DFT results

compound & space group & system & measured & theory & computed band gap [eV] \\
\hline
Al$_4$Se$_3$S & P3m1 & - & - & GGA-PBE & 1.14 \\
RhCoAs & Pnma & - & - & LDA & 0.00 \\
ScBN$_2$ & Pna2$_1$ & - & - & B3LYP & 3.42 \\
InGaAlN$_3$ & Cmc2$_1$ & biaxial ε$_∥$ = +1.5%, (010) plane & - & HSE06@PBE & 2.50 \\
ZrVMoSi6 & P2, No. 3 & - & - & RPBE & 0.00 \\
AlB$_3$N$_4$ & Pmm2 & - & - & r2SCAN+rVV10 & 2.86 \\
IrGe & Pnma & -0.5% biaxial strain in the (001) plane & unstrained IrGe (Pnma): band gap 0 eV (a metal, no gap) & WC & 0.00 \\
TaNb3W4Mo4 & Cm & +3% uniaxial strain along [100], other dimensions held & - & GGA-PBE & 0.00 \\
Al$_5$P$_2$As$_3$ & I$\bar{4}$m2 & +2% [100] uniaxial strain, lateral dimensions fixed & - & LDA & 1.26 \\
WS2 & P63/mmc & -1.2% biaxial strain in the (0001) plane & unstrained WS2 (P63/mmc): band gap 1.35 eV (indirect) & rSCAN & 1.00 \\
SiO2 & P6222 & - & SiO2 (amorphous, fused silica): band gap 8.9 eV & GGA-PBE & 5.46 \\
Ge$_5$SiP$_6$ & Cm & +1.2% [100] uniaxial strain & - & PBE0@PBE & 1.26 \\
Cd$_4$Pb$_2$SeS$_5$ & P3m1 & - & - & GGA-PBEsol & 0.91 \\
SbNbO$_4$ & P$\bar{1}$ & - & SbNbO4 (Pna21): band gap 3.1 eV (powder) & LDA & 2.19 \\
InAlP$_2$ & P3m1 & ordered, space group P3m1, 33% unlike pairs & Al0.5In0.5P (alloy, F-43m): smallest direct gap 2.69 eV (film, 5 K) & PBEsol+SOC & 1.13 \\
MgZn3O4 & Pmm2 & - & MgZn3O4 (alloy, P63mc): band gap 3.83 eV (film, optical absorption) & GW (G₀W₀@PBEsol) & 2.28 \\